Crystal; Symmetry; System; Theory; Remark; Result; experiment
cubic Au; Fm-3m; freestanding 1.32-nm-diameter nanowire oriented along the [100] direction, 32-atom repeat unit; DFT (r2SCAN); -; electronic density of states at the Fermi energy, N(E_F) 0.325 states/(eV atom); -
Si(111), with one H on each top Si atom; -; etch step (*Si)3SiH + Cl2(g) → (*Si)3SiCl + HCl(g) (Cl2 replacing H), 1.15 nm² cell; transition-state theory on RPBE//r2SCAN+rVV10; "r2SCAN+rVV10 missed its lab check on barriers; a lower path may exist"; "log10 of the rate per vacant site in s⁻¹ for barrier crossing from the gas phase, 1 Torr and 25 °C -7.1; log10 of the rate per vacant site in s⁻¹ for barrier crossing from the gas phase, 1 Torr and 250 °C -2.7; log10 of the rate per vacant site in s⁻¹ for barrier crossing from the gas phase, 1 Torr and 600 °C -0.2"; -
amorphous TiO2 with 4.1 OH per nm²; -; tricarbonyl(trimethylenemethane)ruthenium adsorbed, 1.46 nm² cell, gas at 10 Pa; transition-state theory on HSE06-D3(BJ)//r2SCAN+rVV10; "not checked against measurements; one patch of a glass that a learned potential made"; log10(θ) at adsorption-desorption equilibrium for the intact molecule, 250 °C, reactions ignored -4.2; -
NiAl; Pm-3m; Re on Al's site; DFT (r2SCAN); it's magnetic in only some functionals; "point-defect relaxation volume from a 216-site supercell calculation 3.5 Å³; distance from the point-defect atom to the closest nickel atom 2.50 Å; Q_Bader(Re), defect atom -0.63 e; μ_Re of the defect atom (local, > 0 if aligned with the cell moment) 0.65 μB"; -
bare W(110) slab; -; "C atom (in C4H9S; bonded to 3 H and C) of reacted BuSH (split into C4H9S (on W) and H (on W)), coverage = 0.88/nm2"; r2SCAN on r2SCAN+rVV10 geometries; other products may be lower; "Bader charge on C in the ground state -0.03 e; final-state Bader charge of C, including the core-hole charge -1.13 e; number of electrons gained by the adsorbate on core-hole formation from Bader analysis, which overestimates the charge transfer 0.35"; -
bare Cu(111); -; I atom (bonded to 4 F, and to Cu of the surface) of intact adsorbed IF5, coverage 1.14 per nm²; RPBE ΔSCF on r2SCAN+rVV10 geometries; "not checked against measurements; partly dissociated, with a bond stretched by over 18%"; ΔE_B(I 3d5/2) relative to I bound to 5 F in IF₅(g), with the adsorbate-free work function φ added to the Fermi-referenced E_B -6.00 eV; -
β-Si₃N₄(0001) with surface group densities of 6.0 nm⁻² for OH and 6.0 nm⁻² for NH; -; etch step (*N)2(*NH)Si(OH) + H2O(g) → (*N)2Si(OH)2···*NH2 (H2O adding across the Si-N back bond (to *NH), with a neighbouring group of the surface as the proton's relay), simulation cell of 1.50 nm²; transition-state theory on HSE06-D3(BJ)//r2SCAN+rVV10 with a CCSD(T) cluster correction; "r2SCAN+rVV10 missed its lab check on barriers; the surface is metastable, as it has a lower form"; "base-10 logarithm of the reaction rate in s⁻¹ per unoccupied site, starting from the gaseous reactant at 1 Torr and 25 °C -23.2; base-10 logarithm of the reaction rate in s⁻¹ per unoccupied site, starting from the gaseous reactant at 1 Torr and 250 °C -12.8; base-10 logarithm of the reaction rate in s⁻¹ per unoccupied site, starting from the gaseous reactant at 1 Torr and 600 °C -7.2; log10 k (k in s⁻¹, reaction from the adsorbed state, 25 °C) -20.9; log10 k (k in s⁻¹, reaction from the adsorbed state, 250 °C) -7.1; log10 k (k in s⁻¹, reaction from the adsorbed state, 600 °C) 0.2"; -
clean (001) surface of silicon with 2×1 periodicity; -; "reaction PH3(g) → PH2* + H* (dissociative adsorption; PH2 goes to the Si atom and H to the C atom) at the two atoms of one dimer (bare Si and bare C), A = 2.36 nm² per surface cell"; RPBE//r2SCAN+rVV10; "r2SCAN+rVV10 missed its lab check on barriers; the adsorbed state is at another site"; activation barrier relative to the adsorbed state 0.96 eV; -
zinc blende Zn0.67Mg0.33O with uncompensated vacancies on 2.08% of the O sites; -; stress-free, one quasi-random Zn32Mg16O47 cell; DFT (LDA); not checked against measurements; lattice constant a 4.482 Å; -
surface step cyclo[CH(SiI₂)CHCHCHCH]* → cyclo[CH(SiI)CHCHCHCH]* + I* on the Si-terminated C54-TiSi₂(111) surface; -; -; rev-vdW-DF2; -; "I-Si bond length in the transition state (breaking bond) 3.33 Å; magnitude of the imaginary vibrational wavenumber at the saddle point, slab kept rigid 21 1/cm; total net Bader charge of the adsorbed species in the TS geometry -0.52 e; ZPE correction to the forward barrier 0.00 eV"; -
InGaZnO₄ quenched into the amorphous state at 270 K ps⁻¹; -; "O atom (neighbours Ga at 1.83 Å (which has 4 O), In at 2.20 Å (5 O), In at 2.26 Å (7 O), In at 2.41 Å (5 O); 3.68 Å from the defect) at an O vacancy holding one H (charge 0; as H on metal; the missing O was bonded to 1 In, 1 Ga and 2 Zn; nearest metals Zn at 1.7 Å, In at 2.1 Å, Ga at 2.3 Å, Zn at 2.4 Å and In at 3.4 Å)"; LAK on r2SCAN geometries; "a learned potential made the glass; it may ionize in a larger cell; this form is never the stable one in HSE06"; "s-orbital spin population in the atom's PAW sphere 0.007 electrons; on-site p spin magnetisation within the PAW radius 0.050 electrons"; -
atomic N adsorbed on Ni/Si-terminated NiSi(010) (axes b < a < c); -; -; optB88-vdW//rev-vdW-DF2; the same calculation in rev-vdW-DF2 missed its lab check; formation energy with NH₃(g) and H₂(g) as reference states -0.29 eV; -
N dangling bond bonded to three Ga, close to the interface of Si₃N₄ on polar Al₀.₂₅Ga₀.₇₅N faces; -; 0.9 Å into the Al0.25Ga0.75N from interface 2, the N face, (000-1), of Al0.25Ga0.75N against Si3N4, total charge 0, reaction: N• + H2 → N-H + H; LC-ωPBE + transition-state theory with a kT/h prefactor; "one path at one site in one model; the released atom ends up bonded, not free; not checked against measurements"; "log10 of the ZPE-corrected reverse rate constant in s⁻¹ at 125 °C -0.6; log10 of the ZPE-corrected reverse rate constant in s⁻¹ at 400 °C 5.1"; -
amorphous In-Ga-Zn oxide (In:Ga:Zn = 3:1:2); -; O atom (bonded to 2 In and 2 Zn at 1.98 to 2.16 Å), defect-free, quenched sample 6; DFT (r2SCAN); "such values missed their lab check; a learned potential made the glass"; "¹⁷O quadrupolar coupling constant C_Q 2.76 MHz; EFG tensor asymmetry 0.55"; -
amorphous HfO₂ with 6.7 OH/nm²; -; reaction O-H* + AlCl3 → O-AlCl2* + HCl (first ligand exchange), A = 1.19 nm² per surface cell; rev-vdW-DF2//r2SCAN+rVV10; "not checked against measurements; a more strongly bound state lies off this path; one patch of a glass that a learned potential made"; adsorption energy before reaction, E(adsorbed) − E(separated) -2.45 eV; -
amorphous ternary oxide containing indium and gallium in a mole ratio of 3 to 1; -; "In atom (bonded to 6 O; 3.21 Å from the defect) at interstitial H (charge +1; as a hydroxyl; nearest metals In at 2.6 Å, In at 2.6 Å, Ga at 2.8 Å, In at 2.8 Å and In at 3.2 Å)"; LAK on r2SCAN geometries; "such values missed their lab check, which had only other elements; a learned potential made the glass; includes a lasting rearrangement of the glass; the sign means little, as η is near 1"; ¹¹⁵In quadrupolar coupling constant C_Q 146 MHz; -
diffusion of the Al vacancy along the coincidence interface of IrAl(110) with Ta-terminated WC-type TaN(0001); -; coincidence-site match of 9:16 surface cells, θ = 5.9°, TaN strain -0.4%, -4.2%; DFT-PBEsol; "the same calculation in r2SCAN missed its lab check; an idealized interface"; "energy barrier to migration along [001] 1.92 eV; energy barrier to migration along [1-10] 1.92 eV; minimum migration barrier over directions, relative to the bulk value -0.54 eV; migration barrier in the easiest direction minus the bulk's, plus the segregation energy 0.34 eV"; -
perovskite SrTiO3 with 1 Cd for Sr in 4 formula units; -; stress-free, space group P1, pseudocubic axes a ≤ b ≤ c, single domain at 0 K and fixed strain; DFT-PBEsol; "the same calculation in r2SCAN+rVV10 missed its lab check; functionals disagree on how polar it is; the cell is polar, so this may be a frozen ferroelectric's response; omits the quantum motion that keeps real SrTiO3 non-polar"; "relative permittivity ε_r in the a direction from the D–E chord between ±1 MV/cm 225; P_ind at 1 MV/cm along the less polarizable of +a and −a 18.22 μC cm⁻²; energy-storage density W at E = 1 MV/cm (E ∥ a, stiffer sense) 5.50 J/cm³; a-axis polarisation induced by a field of 1 MV/cm in the more polarisable sense 21.51 μC cm⁻²; energy storage density (ESD) at 1 MV/cm in the softer of the ±a directions 5.61 J/cm³"; -
bare Ru(0001); -; "band of the Ru-S stretch of S bonded to C and three Ru (the lower in wavenumber of 2 such; one mode per cell) at the reacting site after the step EtSH → SEt* + H* (EtSH dissociates at a bond to H), 1.0 nm² cell"; DFT-PBEsol; the product may have lower forms; average interatomic distance in the bonds that stretch 2.273 Å; -
the gas-phase reaction GaCl2(NMe2) → GaHCl2 + MeN=CH2; -; -; transition-state theory on r2SCAN-D4//PBE0-D3(BJ); not checked against measurements; "common logarithm of the unimolecular rate coefficient in the high-pressure limit (s⁻¹), 200 °C -5.7; common logarithm of the unimolecular rate coefficient in the high-pressure limit (s⁻¹), 300 °C -2.4; common logarithm of the unimolecular rate coefficient in the high-pressure limit (s⁻¹), 400 °C 0.0"; -
brookite TiO₂ with 2 Er substituting for Ti and 1 O vacancy per 16 formula units; -; energetically preferred among sampled configurations, mechanically free; DFT-PBEsol; "the same calculation in r2SCAN+rVV10 missed its lab check; the rutile cell can't hold a distortion that may lower it; these methods wrongly put other TiO2 phases below rutile; the brookite cell's phonons weren't tested"; energy relative to rutile -43.5 meV per formula unit; -
polar orthorhombic (Pca21) Hf0.5Zr0.5O2 with Ti on 6.25% of the cation sites; -; (001) film at -1% biaxial strain, one quasi-random Hf15Zr15Ti2O64 cell, uniform polarization reversal through the tetragonal structure; HSE06 on r2SCAN+rVV10 geometries; not checked against measurements; ΔE_sw (switching barrier) 60.6 meV per formula unit; -
amorphous indium gallium zinc oxide with an atomic ratio of In:Ga:Zn = 2:1:1; -; "Zn atom (bonded to 4 O; 3.84 Å from the defect) at an O vacancy (charge 0; the missing O was bonded to 2 In and 2 Zn; nearest metals In at 1.3 Å, In at 1.8 Å, Zn at 2.3 Å, Zn at 2.7 Å and Ga at 3.5 Å)"; DFT (r2SCAN); "such values missed their lab check; a learned potential made the glass; includes a lasting rearrangement of the glass; the sign means little, as η is near 1"; "zinc-67 quadrupolar coupling C_Q -16.4 MHz; EFG tensor asymmetry 0.99"; -
magnesium substituting for aluminum at the 180-degree domain wall on (21-30) in wurtzite AlN; -; defect of charge -1, one per 82 Å² of domain wall, +2% biaxial strain at right angles to the polar axis, IDB* advancing by moving its pre-existing kinks (one every 2½ cells); LDA on r2SCAN+rVV10 geometries; "not checked against measurements; uncorrected for its images' field, which can attract the wall"; "energy barrier for the domain wall to step through the defect in the easier direction 0.659 eV; E_b (wall step through the defect, harder direction) 0.665 eV; overall energy barrier for the domain wall to pass the defect, easier direction 0.886 eV; overall activation energy for the domain wall to cross the defect, harder direction 0.954 eV"; -
fluorinated (110) surface of rutile SnO₂ bearing 9.3 F atoms per nm²; -; reaction Sn* + 4 F* + HCl(g) → Sn vacancy + SnF3Cl(g) + HF(g) at a top Sn atom (originally bonded to 5 O and 1 F), surface area of 1.29 nm² per cell; rev-vdW-DF2//r2SCAN+rVV10; "r2SCAN+rVV10 missed its lab check on which materials etch; sensitive to the slab's thickness"; net reaction energy per atom removed 4.28 eV; -
amorphous SiO₂ with 4.1 OH/nm²; -; "reaction O-[C3H9Si]* + Si2Cl6 → O-Si(SiCl3)Cl2* + [C3H9Si]Cl at a full inhibitor layer of (dimethylamino)trimethylsilane (bound by SiMe3(NMe2) + H* → SiC3H9* + C2H7N; 2.8 per nm²), less one molecule per cell,, 1.45 nm² supercell, gas pressure 10 Pa"; transition-state theory on optB88-vdW//r2SCAN+rVV10; "not checked against measurements; a higher saddle may lie on the way; one patch of a glass that a learned potential made; the slab has a lower form; with estimated vibrations"; log k (base 10, k in s⁻¹) for the surface reaction from the adsorbed state at 400 °C -6.1; -
isolated system of one neutral helium atom and one neutral palladium atom; -; positive sign corresponds to δ+ on Pd, lowest electronic state obtained; scalar-relativistic r2SCAN; -; "net electric dipole at a pair distance of 0.3 Å 1.24 D; net electric dipole at a pair distance of 0.35 Å 1.39 D; net electric dipole at a pair distance of 0.4 Å 1.53 D; net electric dipole at a pair distance of 0.45 Å 1.65 D; net electric dipole at a pair distance of 0.5 Å 1.76 D; net electric dipole at a pair distance of 0.6 Å 1.91 D"; -
bare Mo(110); -; "reaction MoCl5 → MoCl4* + Cl* at a full inhibitor layer of butanoic acid (bound by nPrCOOH → C4H7O* + O* + ½ H2; 3.9 per nm²), 1.54 nm² cell, gas at 10 Pa"; transition-state theory on rev-vdW-DF2//r2SCAN+rVV10; "not checked against measurements; from a constrained structure, not a true saddle; the adsorbed precursor is ionized, so this holds only at about one per cell; the inhibitors move aside, over an unknown barrier; the top may be a constrained point on the way into the layer; with estimated vibrations"; "activation energy for reaction out of the adsorbed state from the Arrhenius equation at 400 °C 0.30 eV; log k (base 10, k in s⁻¹) for the surface reaction from the adsorbed state at 400 °C 10.1; log10 of the forward rate per site in s⁻¹ at 400 °C, ignoring the reverse reaction 3.6"; -
amorphous ternary oxide containing indium and zinc in a mole ratio of 2 to 1; -; "In atom (with a share of the trapped electrons; neighbours O at 2.16, 2.16 and 2.18 Å; nearest metal Zn at 2.70 Å; 1.69 Å from the defect) at an O vacancy (charge 0; the missing O was bonded to 2 In and 2 Zn; nearest metals In at 1.7 Å, Zn at 2.2 Å, In at 2.4 Å, Zn at 2.6 Å and Zn at 3.3 Å)"; HSE06 ΔSCF on r2SCAN geometries; "not checked against measurements; a learned potential made the glass"; ΔBE(In 3d) relative to the In mean in the defect-free film -0.11 eV; -
dissociative electron capture by gaseous SnClBr to give SnCl + Br⁻; -; -; PBE0-D3(BJ)//ωB97X-D3(BJ); not checked against measurements; thermodynamic energy threshold E_thr at 0 K 0.13 eV; -
amorphous indium gallium zinc oxide with an atomic ratio of In:Ga:Zn = 5:1:6; -; "O vacancy (charge +1; the missing O was bonded to 4 Zn; nearest metals Zn at 1.8 Å, Zn at 1.8 Å, Zn at 1.9 Å, Zn at 2.1 Å and Ga at 3.4 Å)"; DFT (r2SCAN); "not checked against measurements; a learned potential made the glass; it may ionize in a larger cell; this form is never the stable one in HSE06"; "square root of the second central moment of the full EPR spectrum due to In, Ga and H hyperfine interactions 21.9 mT; root-mean-square width of the entire electron spin resonance spectrum arising from indium, gallium and hydrogen hyperfine interactions (neglecting the nucleus that broadens it most) 18.0 mT; spin participation ratio (as a fraction of a cell of about 160 atoms) 0.100"; -
orthorhombic LiIr₃; Imm2; cell edges ordered a < c < b; DFT-PBEsol; -; "a 2.666 Å; b 8.668 Å; c 4.654 Å"; a = 2.673, b = 8.695, c = 4.67 Å (diffraction, on the paper's own axes)